First-principles data

- tetragonal B2C (P4/mbm): DD-RSH-CAM calculated bandgap difference (lowest direct − fundamental, DD-RSH-CAM) 0.09 eV
- infinite-layer SrFeO2, transition: Néel: PBE force theorem θCW (magnetic force theorem) -823 K, magnon bandwidth W (force theorem) 164 meV, magnon velocity from the magnetic force theorem 64.0 km s⁻¹
- tetragonal vanadium chromium germanide (VCr2Ge) (P4_2/mmc): r²SCAN max. atomic moment 1.81 μ_B, net magnetization 0.00 T, magnitude of the spin polarisation of the Fermi-level density of states 0.0 %, energy by which FM order is favored over the best competing order -47 meV per magnetic atom
- orthorhombic lanthanum platinum silicide (LaPt2Si) (Amm2): r²SCAN ρ_calc 11.56 g/cm^3, formation energy with respect to competing phases 61 meV atom⁻¹, cohesive energy 6.16 eV atom⁻¹, density of states at the Fermi energy 0.56 per eV per atom
- monoclinic lithium cobalt fluoride (LiCoF4) (Cc): r²SCAN+U max. atomic moment 3.08 μ_B, net magnetization 0.00 T, energy by which FM order is favored over the best competing order -34.5 meV per magnetic atom [expt.: LiCoF4 (P21/c): ordered moment 3.62 μB (for Co, at 2 K, by neutron diffraction, on a powder)]
- trigonal titanium dioxide (TiO2) (P-3m1): GGA-PBE cell volume per atom 14.4 Å³/atom [expt.: TiO2 (P42/mnm): volume 10.41 Å³/atom (diffraction)]
- orthorhombic sodium iron oxide (Na4FeO3) (Pmmn): r²SCAN magnetization M 0.00 μB/atom
- cubic hafnium gold oxide (Hf3AuO) (Pm-3m): GGA-PBE ΔHf -1.08 eV atom⁻¹
- monoclinic calcium aluminum silicide (CaAlSi) (P2_1/c): r²SCAN ρ_calc 2.38 g/cm^3, formation energy with respect to competing phases 60 meV atom⁻¹, cohesive energy 3.83 eV atom⁻¹, density of states at the Fermi energy 0.39 per eV per atom
- monoclinic manganese vanadium oxide (MnV5O6) (C2/m): r²SCAN+U cell volume per atom 10.2 Å³/atom
- tetragonal RbMn2AsTe (I4mm): r²SCAN ΔHf -0.78 eV atom⁻¹
- orthorhombic cesium tetrafluoromanganate(II) (Cs2MnF4) (Pnma): r²SCAN+U ρ_calc 4.18 g/cm^3, formation energy with respect to competing phases 93 meV atom⁻¹